PBE+U run on FeCo3Ge2O8 (C2/m) finished: E_form = -1.70 eV atom⁻¹
PBEsol run on In2Ga3P5 (R3m) finished: directional harmonic mean hole mass ⟨1/mh*⟩⁻¹ = 0.205 m₀
PBEsol run on WTaC2 (R-3m) finished: volume = 10.6 Å3/atom
PBE+D3 run on CsCl-type CaHg (Pm-3m) (remark: doubtful) finished: average DOS within approximately ±0.2 eV of the Fermi level = 0.641 states/eV per atom, average band velocity magnitude at EF = 7.094 10⁵ m/s
r2SCANh run on Ba2BiTaO6 (Pmm2), on the lattice of Pb2BiTaO6 finished: calculated bandgap energy = 2.60 eV; vs lab value: Ba2BiTaO6 (R-3): band gap = 3.2 eV (film, 40 nm, optical absorption)
PBE run on GeSiC2 (P-4m2), -1.5% biaxial strain in the (001) plane finished: lattice parameter along the a axis = 3.130 Å, c-axis length = 4.530 Å, theoretical density = 4.666 g/cm^3, avg. NN distance rNN = 1.914 Å, minimum first-shell coordination distance d_min of Si = 1.896 Å, distance from Si to its farthest first-shell neighbor = 1.896 Å
GLLB-SC run on CuGaAsBr (I212121), -0.75% uniaxial strain along [100] finished: calculated Eg^dir = 0.868 eV
AM05 run on Sr2H2ClBr (P4mm), +4.5% shear strain between [110] and [001] finished: strain-induced change in total energy = 3.075 meV atom⁻¹, stress in shear = 1.071 GPa
PBEsol run on Al4P2AsSb (P-42m) finished: Voigt–Reuss–Hill shear modulus = 38.58 GPa, modulus of elasticity (Hill average) = 98.34 GPa, single-crystal elastic constant C11 = 108.2 GPa, single-crystal elastic constant C12 = 55.29 GPa, single-crystal elastic constant C13 = 54.88 GPa
r2SCAN run on MgZn (Pm-3m), at 7.5 GPa finished: average DOS within approximately ±0.2 eV of the Fermi level = 0.274 states/eV per atom, average band velocity magnitude at EF = 13.02 10⁵ m/s
PBEsol run on LaYAl2O6 (R32), -1.2% uniaxial strain along [0001] finished: volume = 10.4 Å3/atom
r2SCAN run on Ag2PbGeTe4 (Ama2) finished: distance from Pb to its farthest first-shell neighbor = 4.013 Å
PET-OMat-S (machine-learned potential) run on MnSn2 (manganese distannide) (I4/mcm) finished: volume = 19.4 Å3/atom; vs lab value: volume = 19.94 Å³/atom (157 K, diffraction)
PBEsol run on Sr4RuIrO8 (C2/m), -3% biaxial strain in the (010) plane, other dimensions held finished: avg. NN distance rNN = 2.050 Å, minimum first-shell coordination distance d_min of Ru = 1.867 Å, distance from Ru to its farthest first-shell neighbor = 2.017 Å
LDA run on rock salt lithium hydride, -1% biaxial strain in the (111) plane finished: average high-frequency dielectric constant = 4.917; vs lab value: unstrained LiH (Fm-3m): electronic permittivity = 3.6 (table mostly at 300 K)
r2SCAN run on KLaZr2O6 (Fm-3m) finished: ν (Hill average) = 0.270, longitudinal wave velocity of the polycrystalline aggregate = 7.447 km/s, shear sound speed (polycrystalline) = 4.180 km/s, Debye temperature from elastic constants = 572.2 K
r2SCAN+D3(BJ) run on RuO4 (ruthenium tetroxide) (C2/c), +1.5% biaxial strain in the (100) plane, other dimensions held finished: electron effective mass m* = 2.41 m₀
LDA run on RbI3 (rubidium triiodide) (I4/mmm) (remark: doubtful: it relaxed to a cell whose proportions differ from the given one's by over 8%) finished: average DOS within approximately ±0.2 eV of the Fermi level = 0.809 states/eV per atom
r2SCAN+rVV10 run on Si3GeSn2 (I-4m2), at 3 GPa finished: calculated Eg^dir = 0.454 eV
SevenNet-0 (machine-learned potential) run on PbO (lead(II) oxide) (Fm-3m) finished: volume = 18.4 Å3/atom; vs lab value: PbO (P4/nmm): volume = 19.67 Å³/atom (182 K, diffraction)
AM05 run on Co2Ni2SiGe3 (Pm), +1.6% biaxial strain in the (001) plane finished: calculated bandgap energy = 0.00 eV
PBE+rVV10L run on NiAs-type molybdenum mononitride (P63/mmc), +1% biaxial strain in the (0001) plane finished: calculated bandgap energy = 0.00 eV; vs lab value: unstrained MoN (phase not stated): band gap = 0 eV (a metal, no gap)
SevenNet-l3i5 (machine-learned potential) run on Ta3Co3Ge2Si (P-6) finished: volume = 14.0 Å3/atom
PBEsol run on CuPt-ordered In2AsSb (R3m), -1.5% biaxial strain in the (10-10) plane (remark: doubtful) finished: average DOS within approximately ±0.2 eV of the Fermi level = 0.035 states/eV per atom